[r²SCAN+D3(BJ)] wurtzite ZnTe [P63mc]: cell volume per atom = 27.7 A^3/atom; vs lab value: volume = 27.59 Å³/atom (diffraction)
[PET-OMat-S+D3(BJ) (machine-learned potential)] Rb2CrF5 [P4/mmm]: cell volume per atom = 19.4 A^3/atom; vs lab value: Rb2CrF5 (Pnma): volume = 16.11 Å³/atom (diffraction)
[SCAN+rVV10] NbNi₄ [I4/m, tetragonal]: cell volume per atom = 11.6 A^3/atom
[r²SCAN] CaHg₂ [Imma, orthorhombic] (remark: doubtful): cell volume per atom = 25.2 A^3/atom
[r²SCAN+SOC] SrRhGa [P4/nmm, tetragonal], (001) biaxial strain, ε = +0.75%: cell volume per atom = 24.1 A^3/atom
[optB88-vdW] Hf2Co [P-3m1]: cell volume per atom = 17.7 A^3/atom
[N12] rock-salt tin telluride [Fm3̄m, cubic], (111) biaxial strain, ε = +2%: cell volume per atom = 32.1 A^3/atom; vs lab value: unstrained SnTe (Fm-3m): volume = 31.11 Å³/atom (diffraction)
[r²SCAN] scheelite-type lutetium arsenate: cell volume per atom = 11.2 A^3/atom; vs lab value: LuAsO4 (I41/amd): volume = 12.53 Å³/atom (diffraction)
[MACE-MPA-0 (machine-learned potential)] Sc₂ZrGaO [P4/mmm, tetragonal]: cell volume per atom = 17.0 A^3/atom
[HISS+SOC] Nb₃N₂ [R3̄c, rhombohedral]: cell volume per atom = 12.1 A^3/atom
[AM05] Ti₃Fe₂Zn [P4/mmm, tetragonal]: cell volume per atom = 13.2 A^3/atom
[HSE06+D3] monoclinic arsenic telluride, (001) biaxial strain, ε = -2%: cell volume per atom = 27.8 A^3/atom; vs lab value: unstrained As2Te3 (C2/m): volume = 28.35 Å³/atom (300 K, diffraction)
[BLYP] Sr₄IrRu [P4/mmm, tetragonal]: cell volume per atom = 32.1 A^3/atom
[HSE06] PdPtH₆ [R3̄, rhombohedral]: cell volume per atom = 8.7 A^3/atom
[PET-OMat-S+D3(BJ) (machine-learned potential)] CaO (calcium oxide) [P6₃/mmc, hexagonal]: cell volume per atom = 13.7 A^3/atom; vs lab value: CaO (Fm-3m): volume = 13.95 Å³/atom (298 K, diffraction)
[r²SCAN] TaTe4 [P4/mcc]: cell volume per atom = 30.3 A^3/atom; vs lab value: TaTe4 (P4cc): volume = 28.89 Å³/atom (diffraction)
[optPBE-vdW] Cd₅Cu [P3̄m1, trigonal]: cell volume per atom = 21.3 A^3/atom
[HSE06] SrPb₂SnTe₄ [P2/m, monoclinic]: cell volume per atom = 34.9 A^3/atom
[GGA-PBEsol] Ga₃PSb₂ [P3m1, trigonal], under an applied pressure of 0.5 GPa: cell volume per atom = 25.4 A^3/atom
[GGA-PBEsol] MgScCu₄ [F4̄3m, cubic]: cell volume per atom = 14.1 A^3/atom
[PET-OMat-S (machine-learned potential)] Sc₄HfAg [P4/mmm, tetragonal]: cell volume per atom = 22.9 A^3/atom
[N12] Rh₂PtGa [P4/mmm, tetragonal]: cell volume per atom = 14.1 A^3/atom
[r²SCAN+D3(BJ)] SbI₃Br₂Cl₆ [P1̄, triclinic], under an applied pressure of 1.5 GPa: cell volume per atom = 29.8 A^3/atom
[r²SCAN] beta-PtO2 [Pnnm], -3% uniaxial strain along [001]: cell volume per atom = 10.7 A^3/atom